orthorhombic AgBiSe2 (space group Pnma) was studied in r2SCAN+rVV10, where its theoretical energy band gap equals 0.78 eV. Experiment gives AgBiSe2 (P-3m1) a band gap of 0.6 eV (at an unstated temperature). Within r2SCAN, triclinic Ta48CrSi15 (space group P1) is found to have a modulus of rigidity (G) of 92 GPa and a modulus of elasticity of 242 GPa. Within r2SCAN, a (001) slab of monoclinic Ba4Tb8Rh12Ir11 (space group P2/m) is found to have a workfunction of 2.00 eV. Ta2W2As (space group P4mm) was studied in r2SCAN, where its density ρ equals 15.82 g cm⁻³, its E_hull (compound itself excluded from the hull) equals 90 meV/atom, its atomisation energy per atom equals 7.18 eV atom⁻¹ and its electronic density of states at the Fermi level N(EF) equals 0.32 per eV per atom.